First-principles data

We ran LDA on CuSbF6 [Fm-3m] and found that its net moment is 0.0 μB/atom.

We ran r2SCAN-L on Pt2Co7Ni [P3m1] (at 20 GPa) and found that its net moment is 1.3 μB/atom.

When Sn2VTaSe8 [P-1] is calculated with HSE06, the net moment is 0.2 μB/atom.

We ran r²SCAN on MgEu4Sr [P4/mmm] (constrained to the SrCa4Mg lattice) and found that its net moment is 5.2 μB/atom.

When CoOs4Hf5 [P4/mmm] (-3% biaxial strain parallel to (001)) is calculated with PBEsol+SOC, the net moment is 0.1 μB/atom.

We ran LDA on RhFe4La2B4 [Fmmm] and found that its net moment is 0.2 μB/atom.

When NpCu4Al8 [I4/mmm] (+4.5% biaxial strain in the (001) plane) is calculated with LDA, the net moment is 0.3 μB/atom.

We ran LAK on WMnPb2O6 [Fm-3m] and found that its net moment is 0.5 μB/atom.

We ran HSE06 on Mn4N [Pm-3m] (+3% biaxial strain parallel to (110)) and found that its net moment is 2.8 μB/atom. Measurements on unstrained Mn4N (Pm-3m) find a saturation moment per atom of 0.22 μB.

When Bi2MgEu [I4/mmm] is calculated with HISS, the net moment is 1.8 μB/atom.

When L10-ordered GaMn is calculated with PBEsol (remark: not the ground state), the net moment is 0.0 μB/atom.

We ran AM05+U+SOC on BiCrI6 [C2] and found that its net moment is 0.4 μB/atom.

We ran PBEsol+SOC on Cd3Fe4Ge [P4/mmm] and found that its net moment is 0.9 μB/atom.

When SnMnSe4 [P2/m] (↑↓↑↓ spin order) is calculated with LDA, the net moment is 0.0 μB/atom.

When MnSrBaO4 [I4mm] is calculated with vdW-DF, the net moment is 0.0 μB/atom.

When Fe2Ca3O4Cl2 [I4/mmm] is calculated with r²SCAN, the net moment is 0.7 μB/atom.